Calculated properties

* NiAs-type MoN (space group P6₃/mmc), -1% uniaxial strain along [1-100]: LDA average transverse strain 0.253 %
* Ti6AlInC2 (space group Pmma), +3% biaxial strain in the (100) plane, other dimensions held: PET-OMat-S (machine-learned potential) E_strained − E_unstrained 27.11 meV per atom, average in-plane normal stress (+ tensile, − compressive) 9.055 GPa
* B2 AlPt: PET-OMAD-S (machine-learned potential) (remark: without LO-TO splitting) highest phonon wavenumber at q = 0 (without LO–TO splitting) 226 cm-1
* NbS₂, 2D sheet, +3% uniaxial strain in its plane, at right angles to a shortest lattice vector: rSCAN E_vac − EF 6.29 eV
* α′-Ag3In (space group Pm-3m), at 5 GPa: GGA-PBEsol average volume per atom 17.0 Å³/atom [expt.: Ag3In (Pm-3m) at ambient pressure: volume 17.79 Å³/atom (diffraction)]
* Pb₆S₅Se (space group P3̄m1), +1.5% biaxial strain in the (0001) plane: revPBE electron effective mass m* 0.17 m₀
* Zn₃MgO₄ (space group P4̄3m), +3% uniaxial strain along [001], other dimensions held: HSE calculated direct gap Eg,dir 2.811 eV [expt.: Zn3MgO4 (alloy, P63mc): band gap 3.83 eV (film, optical absorption)]
* ZrHfSe₄ (space group I4̄m2), +2.25% biaxial strain in the (001) plane: GGA-PBEsol average volume per atom 26.1 Å³/atom
* Al₂InN₃ (space group P3m1): r²SCAN average volume per atom 12.1 Å³/atom
* Hf3TiO8 (space group P4/mmm): GGA-PBE average volume per atom 10.5 Å³/atom
* Ga₄PAsSb₂ (space group Cm), +0.8% biaxial strain in the (001) plane: SevenNet-0 (machine-learned potential) average volume per atom 25.9 Å³/atom
* Ge₅Si (space group Imm2), -3% uniaxial strain along [100], other dimensions held: GGA-PBEsol E_strained − E_unstrained 10.03 meV per atom, σ (uniaxial, tension positive) -4.882 GPa
* ZnCdMg₂O₄ (space group P4/mmm): GGA-PBEsol (remark: without LO-TO splitting) highest phonon wavenumber at q = 0 (without LO–TO splitting) 554 cm-1
* VS2, sheet: r²SCAN net magnetic moment μ 0.33 μ_B/atom
* zinc-blende ZnS (space group F-43m), +1% biaxial strain in the (111) plane, other dimensions held: GGA-PBEsol calculated direct gap Eg,dir 1.955 eV [expt.: unstrained ZnS (sphalerite, F-43m): band gap 3.6 eV (at Γ)]
* BiSbSe₂Te, 2D sheet: HSE06@PBE calculated E_gap 1.36 eV